First-principles data

[r²SCAN] GaAl2BN4 (space group I-42m), -1% biaxial strain in the (001) plane (remark: without LO-TO splitting): highest phonon wavenumber at q = 0 (without LO–TO splitting) = 815 cm-1
[r²SCAN] Al₃In₃As₂N₃Sb (space group Cm): density of states within about 0.4 eV of the Fermi energy = 0.092 states/eV per atom
[Stillinger-Weber (force field)] Zn₃CdTe₃S (space group Amm2): V/N = 27.4 Å^3/atom
[r2SCAN+SOC] TiHfSi (space group I4/mmm): V/N = 17.0 Å^3/atom
[MACE-MPA-0 (machine-learned potential)] La2YO3 (space group P-3m1), +1.2% biaxial strain in the (0001) plane (remark: without LO-TO splitting): highest phonon wavenumber at q = 0 (without LO–TO splitting) = 328 cm-1
[r²SCAN] stannite Cu2HgSnSe4 (space group I-42m), +0.5% uniaxial strain along [110]: lowest optical-branch frequency at the BZ center (negative for an imaginary mode) = 35.77 cm-1
[LDA] Pt₂HfSe₅Te (space group P3m1), -2.4% biaxial (0001) strain at constant perpendicular cell length: density of states within about 0.2 eV of the Fermi energy = 0.147 states/eV per atom
[sX-LDA] Cl3F (space group Cmc21): V/N = 23.0 Å^3/atom
[optB88-vdW] HfZr3CN3 (space group P3m1): density of states within about 0.2 eV of the Fermi energy = 0.274 states/eV per atom
[r²SCAN] Mn₂B (space group I4/mcm), ε_biax = +1% in the (100) plane: lowest optical-branch frequency at the BZ center (negative for an imaginary mode) = 215.6 cm-1
[GGA-PBEsol] CdMg₂S₂Se (space group Cmc2₁): lowest optical-branch frequency at the BZ center (negative for an imaginary mode) = 49.53 cm-1, mean electronic dielectric constant ε∞ = 4.979, n_avg (long-wavelength limit, mean over directions) = 2.231
[rVV10] TeP2O6F2 (space group P-3): lowest optical-branch frequency at the BZ center (negative for an imaginary mode) = 54.44 cm-1
[rVV10] PtBr₃I (space group C2/m): V/N = 28.7 Å^3/atom
[r²SCAN] Ga₂In₂YN₅ (space group Imm2) (remark: without LO-TO splitting): highest phonon wavenumber at q = 0 (without LO–TO splitting) = 650 cm-1
[GGA-PBEsol] In₄Rh₃ (space group Cmmm): ΔEf = -0.40 eV per atom
[r²SCAN] YCoIn2 (space group Cmcm): density of states within about 0.2 eV of the Fermi energy = 0.767 states/eV per atom
[MACE-MPA-0 (machine-learned potential)] Rh₂Ru₇ (space group P-31m): V/N = 14.1 Å^3/atom
[AM05] RhNb₃ (space group Pm-3n), ε_biax = +1.5% in the (001) plane: V/N = 17.1 Å^3/atom [observed: unstrained RhNb3 (Pm-3n): volume 16.73 Å³/atom (diffraction)]
[r²SCAN] InFeZr₂ (space group P4/mmm) (remark: doubtful: it relaxed to a cell whose proportions differ from the given one's by over 8%): V/N = 19.5 Å^3/atom
[GGA-PBEsol] CuIrSc (space group Cmcm): density of states within about 0.2 eV of the Fermi energy = 0.521 states/eV per atom, modulus of rigidity (Hill average) = 55.26 GPa, VRH Young's modulus = 148.6 GPa, Poisson's ratio (Voigt–Reuss–Hill average) = 0.345, polycrystalline longitudinal elastic wave velocity vl = 4.687 km/s, polycrystalline transverse sound velocity = 2.280 km/s
[HSE06+D3(BJ)] P₄SeS (space group P-1): theoretical Eg = 0.64 eV
[r²SCAN] NbLuS₂O₂ (space group C2) (remark: doubtful: the cell and its end members may not have kept one structure): mixing energy relative to LuNbO₄ and LuNbS₄ in the C2/c structure = 148.1 meV per atom
[GGA-PBEsol] Mo4Al3Pt (space group Cmm2): density of states within about 0.2 eV of the Fermi energy = 0.679 states/eV per atom
[MACE-MPA-0 (machine-learned potential)] SnZrSiGeO7 (space group P1) (remark: without LO-TO splitting): highest phonon wavenumber at q = 0 (without LO–TO splitting) = 894 cm-1
[HSE] GaIn₅ (space group C2/m): ΔEf = 0.02 eV per atom
[PET-OMat-S (machine-learned potential)] In₇N₃Sb₄ (space group R3): V/N = 25.4 Å^3/atom
[WC] L12 Ir₃V: lowest optical-branch frequency at the BZ center (negative for an imaginary mode) = 121.7 cm-1
[r2SCAN+D3(BJ)] beta-BeO, +4.5% [100] uniaxial strain: strain energy per atom = 12.65 meV per atom, uniaxial tensile stress (negative in compression) = 13.03 GPa
[EAM (force field)] 2H-Au, +0.5% [11-20] uniaxial strain (remark: without LO-TO splitting): highest phonon wavenumber at q = 0 (without LO–TO splitting) = 129 cm-1
[r2SCAN+rVV10] V5Co (space group P2/m): density of states within about 0.4 eV of the Fermi energy = 1.041 states/eV per atom
[rVV10] Cu₂Br₃Cl (space group Pm): V/N = 24.7 Å^3/atom
[B1WC] tetragonal HfO₂, +3% biaxial (110) strain at constant perpendicular cell length: theoretical minimum direct energy gap = 6.062 eV [observed: unstrained HfO2 (monoclinic, P21/c): smallest direct gap 5.61 eV (powder, 300 K, diffuse reflectance)]